When HfZrN [P2/m] is calculated with r2SCAN+SOC (remark: doubtful: it includes the strain energy of another functional's geometry), the ΔH$_{f}$ is -1.36 eV atom⁻¹.
When Al$_{3}$BiTe$_{2}$ [I4/mmm, #139] is calculated with BEEF-vdW (remark: doubtful: it includes the strain energy of another functional's geometry), the ΔH$_{f}$ is -0.02 eV atom⁻¹.
When ordered Hf$_{0.25}$Zr$_{0.25}$Ti$_{0.5}$Ge$_{2}$ [Pmm2, #25] (2 + 2 superlattice) is calculated with GGA-PBEsol, the ΔH$_{f}$ is -0.57 eV atom⁻¹.
We ran LAK on Cr$_{2}$Ru$_{5}$Rh$_{5}$ [Pmmm, #47] (1 + 1 superlattice) (remark: doubtful: it includes the strain energy of another functional's geometry) and found that its ΔH$_{f}$ is 0.19 eV atom⁻¹.
We ran OFR2 on VMo2Si3C6 [P3m1] (remark: doubtful: it includes the strain energy of another functional's geometry) and found that its ΔH$_{f}$ is 0.11 eV atom⁻¹.
When Ti$_{2}$W$_{2}$Co$_{2}$CuAg [Pm, #6] (2 + 2 superlattice) is calculated with HSE06 (remark: doubtful: it includes the strain energy of another functional's geometry), the ΔH$_{f}$ is 0.34 eV atom⁻¹.
When Rh$_{3}$Co [Pm-3m, #221] is calculated with MACE-MPA-0 (machine-learned potential), the ΔH$_{f}$ is 0.05 eV atom⁻¹.
We ran GGA-PBEsol on Co$_{4}$CuAg [P4/nmm, #129] (2 + 2 superlattice) and found that its ΔH$_{f}$ is 0.21 eV atom⁻¹.
We ran GGA-PBEsol on SrNi$_{3}$ [R-3m, #166] and found that its ΔH$_{f}$ is -0.02 eV atom⁻¹.
When C15 TiCo$_{2}$ is calculated with GGA-PBEsol, the ΔH$_{f}$ is -0.32 eV atom⁻¹.
When ordered CuIn$_{0.5}$Ga$_{0.5}$O$_{2}$ [R-3m, #166] (2 + 2 superlattice) is calculated with SevenNet-0 (machine-learned potential), the ΔH$_{f}$ is -1.22 eV atom⁻¹.
We ran PBEsol+D3(BJ) on BaSr3In4As4 [I4mm] (remark: doubtful: it includes the strain energy of another functional's geometry) and found that its ΔH$_{f}$ is -0.67 eV atom⁻¹.
When Ti6TeS [C2/m] (2 + 2 superlattice) is calculated with MS-B86bl (remark: doubtful: it includes the strain energy of another functional's geometry), the ΔH$_{f}$ is -0.57 eV atom⁻¹.
When Pd$_{4}$Si [Cmmm, #65] is calculated with r²SCAN, the ΔH$_{f}$ is -0.47 eV atom⁻¹.
When Fe3Cd [Pm-3n] is calculated with r²SCAN, the ΔH$_{f}$ is 0.34 eV atom⁻¹.
We ran r²SCAN on Hf$_{2}$OsAl$_{3}$ [P6$_{3}$/mmc, #194] and found that its ΔH$_{f}$ is -0.64 eV atom⁻¹.
Experiment gives TiCo (Pm-3m) a formation enthalpy of -82.6 kJ/mol (298 K, direct synthesis calorimetry). When TiCo [Pm-3m, #221] is calculated with MACE-MPA-0 (machine-learned potential), the ΔH$_{f}$ is -0.39 eV atom⁻¹.
We ran vdW-DF3-opt2 on In4Bi [P-3m1] (remark: doubtful: it includes the strain energy of another functional's geometry) and found that its ΔH$_{f}$ is 0.02 eV atom⁻¹.
When LaPdGa$_{2}$ [Cmcm, #63] is calculated with r²SCAN, the ΔH$_{f}$ is -0.86 eV atom⁻¹.
When Ta3Fe2 [I4/mmm] is calculated with LDA (remark: doubtful: it includes the strain energy of another functional's geometry), the ΔH$_{f}$ is -0.04 eV atom⁻¹.
When CrAu$_{5}$ [Cmmm, #65] is calculated with BLYP (remark: doubtful: it includes the strain energy of another functional's geometry), the ΔH$_{f}$ is 0.05 eV atom⁻¹.
When ordered Zr$_{0.5}$Ti$_{0.5}$PtSi$_{2}$ [Amm2, #38] (1 + 1 superlattice) is calculated with GGA-PBEsol, the ΔH$_{f}$ is -0.80 eV atom⁻¹.
When Ti$_{4}$NiPt [P4/mmm, #123] (1 + 1 superlattice) is calculated with RPA@r2SCAN, the ΔH$_{f}$ is -0.48 eV atom⁻¹.
When Hf$_{2}$CSe [R3m, #160] is calculated with HSE06, the ΔH$_{f}$ is -1.29 eV atom⁻¹.